First-principles data

HSE06+D3 predicts that Rb3Li2ZnAsTe2 in Pmmn has a volume of 27.5 Å³/atom. r²SCAN+U, with PBEsol+U's ε∞ gives NaDyCu6O8 in #200 a highest vibration at Γ, with the longitudinal shift of 577 cm⁻¹. r²SCAN+rVV10 predicts that YRhO3 in #63 has a magnetic moment of 0.00 μB/atom. r²SCAN predicts that Ag3Sc2V3O12 in #230 has a volume of 12.8 Å³/atom. r²SCAN gives HfZrSiS2 in #129 a density of 6.92 g/cm³, an energy above competing phases of 70 meV/atom, a cohesive energy of 5.97 eV/atom and a states at Fermi level of 0.46 per eV per atom. r²SCAN predicts that Y2UZrN5H in #1 has a volume of 13.9 Å³/atom. r²SCAN+U gives TlTiTaO6 in #14 a magnetic moment of 0.00 μB/atom. r²SCAN gives Mn4Co5Sb4 in I4/m a formation energy of 0.02 eV/atom. r²SCAN+rVV10 gives a (211) slab of LiInI2 in #122 (remark: perhaps lowered by a distortion) a surface energy of 0.18 J/m2. r²SCAN predicts that PdTl2In in #64 has a magnetic moment of 0.00 μB/atom. r²SCAN gives Ni3Ru2Al6 in #139 a volume of 12.7 Å³/atom. HSE gives MgTi2O2(PO4)2 in #14 a computed least direct gap of 5.19 eV. As measured, it has a band gap of 3.37 eV (powder, diffuse reflectance). LDA gives Sc2SeS in #166 a bulk modulus of 106 GPa. r²SCAN gives Li2Hf3N4 in #194 a shear modulus of 155 GPa and a Young's modulus of 366 GPa. RPBE gives a (001) slab of Zr6Os4Hg3 in #139 (slab: large) an adsorption energy of H by RPBE of 0.30 eV. r²SCAN+U+rVV10 predicts that MoSiO5 in #85 has a magnetic moment of 0.00 μB/atom. r²SCAN predicts that SrNi4B in #62 has a magnetic moment of 0.00 μB/atom. r²SCAN gives Hg4Ti8N7 in #164 a formation energy of -1.43 eV/atom. r²SCAN predicts that CsTa16C8P4Se8 in P3m1 has a shear modulus of 34 GPa and a Young's modulus of 85 GPa. r²SCAN gives Ni7Ir2Al8Si2 in #166 a magnetic moment of 0.00 μB/atom. HSEsol gives K5Pb3CuI12 in Pm a volume of 48.0 Å³/atom. r²SCAN predicts that a (001) slab of NiCo4Te10 in #12 has an adsorption energy of F by r2SCAN of 0.41 eV. r²SCAN gives NbB3O7 in Cm a density of 3.88 g/cm³ and a cohesive energy of 6.63 eV/atom. r²SCAN predicts that CuHg2GaS4 in #121 has a formation energy of -0.44 eV/atom.